Calculated properties

Ga38AsN37 in P3, No. 143 / r²SCAN / volume 11.6 Å³/atom
AcSCl in Pnma, No. 62 / r²SCAN+rVV10 / volume 29.0 Å³/atom
Hf4Ge2N3 in P-3m1 / r²SCAN / volume 14.0 Å³/atom
CaPdAlSi2 in I-4m2, No. 119 / r²SCAN / volume 17.5 Å³/atom
NaSr4GeSe4 in P-4 / r²SCAN / volume 30.1 Å³/atom
Ti7C6Te in P63/mmc, No. 194 / GGA-PBEsol / volume 11.2 Å³/atom
LuTi5Pt5AuGe6 in Cm / r²SCAN / volume 18.2 Å³/atom
LiPO3NH3 in R3, No. 146 / r²SCAN / volume 10.1 Å³/atom
Ti4Cd4InB6 in P3m1, No. 156 / GGA-PBEsol / volume 13.2 Å³/atom
CaV4O9 in P4/n, No. 85 / r²SCAN+U / volume 12.3 Å³/atom [observed: volume 12.42 Å³/atom (diffraction)]
TlCu3S2 in P-3m1, No. 164 / r²SCAN+rVV10 / volume 22.0 Å³/atom
KY2AgO5 in P4/mbm / r²SCAN / volume 13.8 Å³/atom
Li3TaTe4 in I-43m, No. 217 / r²SCAN / volume 25.4 Å³/atom
Ra5PS3 in P21/m / r²SCAN+rVV10 / volume 40.4 Å³/atom
NaSmS2 in I41/amd / r²SCAN+rVV10 / volume 23.0 Å³/atom
CoGa5(BO3)6 in P-3, No. 147 / r²SCAN / volume 8.4 Å³/atom